- SnSi₅C₆ (C2), P = 20 GPa: GW (G0W0 from PBE) calculated band gap Eg 2.2 eV
- Sn₃In (Pm3̄m): DFT (PBEsol) lowest zone-centre optic mode frequency (negative when imaginary) 20.97 cm^-1
- InGaPSb (P3m1), -2.4% biaxial strain parallel to (0001): PBE+D3(BJ) strain energy 14.15 meV per atom, mean in-plane stress σ∥ (positive = tensile) -3.441 GPa
- HfSn₃O₈ (P2/m): PBEsol+U harmonic mean of the directional hole effective masses 1.599 m₀
- Pd₃In₅Al (P3m1): MACE-MPA-0 (machine-learned potential) single-crystal elastic constant C44 18.34 GPa
- In2ScAl2N5 (R3m): PET-OMat-S (machine-learned potential) enthalpy of formation -0.8 eV atom⁻¹
- In2GaP2As (I-4m2): PBE0@PBE calculated band gap Eg 1.7 eV
- FeCoPd₂ (Fm3̄m): PET-OMat-S (machine-learned potential) V/N 14 A^3/atom
- Ag7Cu5Sn3Sb (Pmm2), +3.38% shear strain between [001] and [010]: DFT (PBE) average nearest-neighbour interatomic distance 2.806 Å, shortest Ag–neighbor distance in the first coordination shell 2.723 Å, longest Ag bond length in the first coordination shell 3.487 Å
- AlN (P6₃/mmc), initially NiAs-type: MACE-MPA-0 (machine-learned potential) ΔE relative to the WZ phase 275.4 meV per atom
- MgSi₂O₄ (Imma): DFT-LDA harmonic mean of the directional hole effective masses 0.662 m₀
- Al₄PAs₃ (Pmm2), +3% biaxial strain parallel to (001): DFT (PBEsol) calculated band gap Eg 1.0 eV
- hexagonal Ge₂Sb₂Te₅: DFT-LDA V/N 29 A^3/atom
- CuPt-ordered GaAlAs₂ (R3m), uniaxially strained by -0.75% along [0001]: DFT (PBEsol) harmonic mean of the directional hole effective masses 0.180 m₀, strain energy 0.513 meV per atom, longitudinal stress in uniaxial tension (+) or compression (−) -0.944 GPa
- skutterudite EuOs₄Sb₁₂: PBE+U a 9.439 Å [experiment: a = 9.319 Å (X-ray diffraction)]
- hexagonal close-packed Ir, -3% biaxial strain parallel to (0001): GFN1-xTB (tight binding) strain energy 27.26 meV per atom, mean in-plane stress σ∥ (positive = tensile) -10.44 GPa
- Sr2HfTiO6 (Pmm2), +2.25% uniaxial strain along [100]: DFT (PBEsol) a 4.101 Å, unit-cell edge length b 7.896 Å, lattice constant c 4.037 Å, ρ 6.321 g cm⁻³, average nearest-neighbour interatomic distance 2.093 Å, shortest Ti–neighbor distance in the first coordination shell 1.834 Å
- In₂AlAsSb₂ (P3m1), +3% biaxial (0001) strain at constant perpendicular cell length: DFT-LDA strain energy 20.16 meV per atom, mean in-plane stress σ∥ (positive = tensile) 3.353 GPa
- FeAu₄ (R3̄m): optB88-vdW average DOS within approximately ±0.2 eV of the Fermi level 0.602 states/eV per atom, spin polarization near the Fermi level -53.45 %, largest single-site spin moment (m_max) 2.938 μB
- WMoS₄, ultrathin sheet: DFT (PBEsol) average nearest-neighbour interatomic distance 2.401 Å, geometric thickness (center to center of the outermost atoms) 3.461 Å, a 3.145 Å, unit-cell edge length b 5.658 Å, average distance from the S site to its 3 nearest neighbors 2.426 Å
- MnVAsBi (P3m1): SevenNet-l3i5 (machine-learned potential) lowest zone-centre optic mode frequency (negative when imaginary) 92.42 cm^-1
- Ga₃AlN₃Sb (P3m1): DFT (PBEsol) lowest zone-centre optic mode frequency (negative when imaginary) 28.13 cm^-1
- 1T-PtSe₂, -1.5% biaxial strain parallel to (0001): PBE+D3(BJ) lowest zone-centre optic mode frequency (negative when imaginary) 163.7 cm^-1
- K₂ClBr (R3̄m), -3% biaxial strain parallel to (0001): PBE0@PBE calculated smallest direct gap 6.590 eV